Simulation summary

NbSn2VSe8 (P2/m, monoclinic)
functional: DFT-LDA
density of states within about 0.4 eV of the Fermi energy: 0.425 states/eV per atom
spin polarization near EF: 35.85 %
largest local spin magnetic moment μ_spin: 1.456 μ_B

RuMnO4 (Pmmm), -3% biaxial strain in the (001) plane
functional: DFT (PBEsol)
density of states within about 0.4 eV of the Fermi energy: 0.518 states/eV per atom
spin polarization near EF: -0.11 %
largest local spin magnetic moment μ_spin: 2.395 μ_B
elastic strain energy: 35.88 meV/atom
average in-plane stress (tensile positive): -19.74 GPa

Ni7Fe3Mn2 (Fmmm, orthorhombic), (001) in-plane biaxial strain of +1%
functional: DFT (PBEsol)
density of states within about 0.4 eV of the Fermi energy: 1.138 states/eV per atom
spin polarization near EF: -7.16 %
largest local spin magnetic moment μ_spin: 2.799 μ_B
elastic strain energy: 2.619 meV/atom
average in-plane stress (tensile positive): 3.848 GPa

HgMnBa2S4 (P4/mmm, tetragonal), nonmagnetic calculation
functional: r²SCAN+rVV10
density of states within about 0.4 eV of the Fermi energy: 0.718 states/eV per atom

AlGaMn2 (Pmmm, orthorhombic), nonmagnetic calculation
functional: RPBE
density of states within about 0.4 eV of the Fermi energy: 1.846 states/eV per atom
energy relative to the FM-initialized state: 563.0 meV per Mn atom

Al8Mn4Zr (I4/mmm, tetragonal)
functional: LAK
density of states within about 0.4 eV of the Fermi energy: 0.489 states/eV per atom

Nb2Zr3O10 (C2/m, monoclinic), -2.4% uniaxial strain parallel to [100]
functional: DFT (PBEsol)
remark: doubtful: the average over energy may be far from the value at the Fermi level itself, and can even change the other way
density of states within about 0.4 eV of the Fermi energy: 0.482 states/eV per atom

Co6HfGe4Si2 (P-6m2, hexagonal)
functional: AM05
density of states within about 0.4 eV of the Fermi energy: 0.673 states/eV per atom

Ga4AgAu (Pmn21, orthorhombic)
functional: PW91
density of states within about 0.4 eV of the Fermi energy: 0.330 states/eV per atom

Ni4SiGe3 (Pmn21), +3% uniaxial strain along [001], other dimensions held
functional: DFT (PBEsol)
density of states within about 0.4 eV of the Fermi energy: 0.331 states/eV per atom
stress along the uniaxial loading direction (positive for tension): 5.537 GPa

BiGaTe4 (P2/m, monoclinic)
functional: optB88-vdW
density of states within about 0.4 eV of the Fermi energy: 0.471 states/eV per atom

Mo2Sn2S3Te5 (Pm, monoclinic)
functional: PBE+D3(BJ)
remark: doubtful
density of states within about 0.4 eV of the Fermi energy: 0.396 states/eV per atom

VNaO2 (C2/m, monoclinic)
functional: DFT (PBEsol)
density of states within about 0.4 eV of the Fermi energy: 0.548 states/eV per atom
largest local spin magnetic moment μ_spin: 1.482 μ_B
expt.: ordered moment = 0.98 μB (powder, for V)

MoW2NbS8 (Pmm2, orthorhombic), +3% biaxial strain parallel to (010), zero out-of-plane strain
functional: r²SCAN+D3(BJ)
density of states within about 0.4 eV of the Fermi energy: 0.211 states/eV per atom
elastic strain energy: 27.25 meV/atom
average in-plane stress (tensile positive): 7.818 GPa

Co3NiSi8 (C2/m), +1% uniaxial strain along [010], other dimensions held
functional: DFT (PBEsol)
density of states within about 0.4 eV of the Fermi energy: 0.285 states/eV per atom
elastic strain energy: 1.192 meV/atom
stress along the uniaxial loading direction (positive for tension): 3.039 GPa

NbTaO4 (P21/c, monoclinic), at the lattice parameters of TaIrO4
functional: vdW-DF-cx
density of states within about 0.4 eV of the Fermi energy: 0.737 states/eV per atom